DFT results

crystal, space group, method, remark, result, experiment
Zr5Mn4Ir, P4/mmm, r2SCAN, -, unscreened plasma frequency 2.42 eV; rms Fermi velocity ⟨v_F²⟩^(1/2) 2.20 ×10⁵ m/s; electrical resistivity times electron MFP 21.1 ×10⁻¹⁶ Ω m²; lowest free-carrier plasma energy 0.91 eV; maximum plasma frequency 2.89 eV; ρλ along the most favorable axis 14.8 ×10⁻¹⁶ Ω m², -
NiRhZnGe, I-4m2, r2SCAN, -, CIELAB lightness L* 76; CIELAB a* 1; CIE b* -3; chroma C* 3, -
PaNp2S6, Immm, r2SCAN, -, Pa 6d projected DOS at the Fermi level (states/eV per Pa atom) 0.050; Pa 5f projected DOS at the Fermi level (states/eV per Pa atom) 0.33; Np 6d projected DOS at the Fermi level (states/eV per Np atom) 0.035; Np 5f projected DOS at the Fermi level (states/eV per Np atom) 1.68; S 3p projected DOS at the Fermi level (states/eV per S atom) 0.066, -
Sr2BiBr, R-3m, r²SCAN+rVV10, -, electric field gradient V_zz at Sr 3.82 ×10²¹ V/m²; electric field gradient asymmetry η at the strontium nucleus 0.00; absolute value of the nuclear quadrupole coupling constant of strontium 28.2 MHz; highest-frequency Sr NQR line 4.70 MHz; electric field gradient V_zz at Bi 17.9 ×10²¹ V/m²; electric field gradient asymmetry η at the bismuth nucleus 0.00, -
Mg14ZrBi, Amm2, r2SCAN, -, DOS at E_F with SOC 0.43 per eV per atom, -
La2Zn3InAl4, P-4m2, r2SCAN, -, worst-axis resistivity scaling figure of merit ρ_0 × λ 35.8 ×10⁻¹⁶ Ω m², -
Na4Zr2TiO4(CO3)4, C2/c, r2SCAN, -, electron effective mass for density of states calculations 8.9 mₑ; effective density of states at the conduction band edge at room temperature 6.6e+20 cm^-3; ΔE to next CB 0.00 eV; effective hole mass 8.4 mₑ; density-of-states mass m_d* for holes 12 mₑ; N_V (300 K) 1.1e+21 cm^-3, -
Bi5Zr2O12, C2/m, HSE06, -, calculated band gap 0.6 eV, -
CaAl2(CO3)2(OH)4·4H2O, P-1, r²SCAN+rVV10, -, atomic volume 8 A^3/atom, volume = 8.67 Å³/atom (diffraction)
VCo4Ge2, R-3m, r2SCAN, -, net magnetic moment μ 0.0 μ_B/atom, -
Lu5Si3O, I4/mcm, r2SCAN, -, density of states at the Fermi energy 0.49 per eV per atom, -
Ba3Ti3O8, P-1, r²SCAN+U, -, net magnetic moment μ 0.0 μ_B/atom, -
Cu4AgAu5, P4/mmm, r2SCAN, -, DOS at E_F with SOC 0.30 per eV per atom, -
Mg2NiRhGe2, Ibam, r2SCAN, -, calculated band gap 0.0 eV, -
MnPd5Si, P4/mmm, r2SCAN, -, net magnetic moment μ 0.0 μ_B/atom, -
LiInGaI3, P21/m, r²SCAN+rVV10, -, calculated band gap 2.1 eV, -
FeGe2O4, P4122, r²SCAN+U, -, net magnetic moment μ 0.6 μ_B/atom, -
SrCa3Ru2O8, Iba2, r2SCAN, -, "normalized volume derivative of the magnetic moment, (V/M)(dM/dV) 0.05; incompressibility K 154 GPa", -
C10H7F2N3O, P-1, r²SCAN+rVV10, -, calculated band gap 3.4 eV, -
Y3InS, Cmcm, r²SCAN+rVV10, "metallic, and in good metals electrons carry most of the heat", ratio of bulk modulus to shear modulus 1.71; longitudinal speed of sound 4.91 km/s; transverse sound velocity 2.81 km/s; Debye sound velocity v_D 3.12 km/s; θ_D 313 K; amorphous limit of the lattice thermal conductivity 0.66 W/m·K, -
MnThI6, P-31m, r²SCAN+U+rVV10, -, closest Mn–I contact distance 2.94 Å; closest Th–I contact distance 3.07 Å, -
Rh5ZnGa4, P4/mmm, r2SCAN, -, Re(ε) at 633 nm 3.7; imaginary dielectric function ε_2(633 nm) 16, -
Ti2NiIr9, P4/mmm, r2SCAN, -, E_form -0.5 eV/atom, -
Li5Sn2, R-3m, r2SCAN, -, worst-axis resistivity scaling figure of merit ρ_0 × λ 28.2 ×10⁻¹⁶ Ω m², -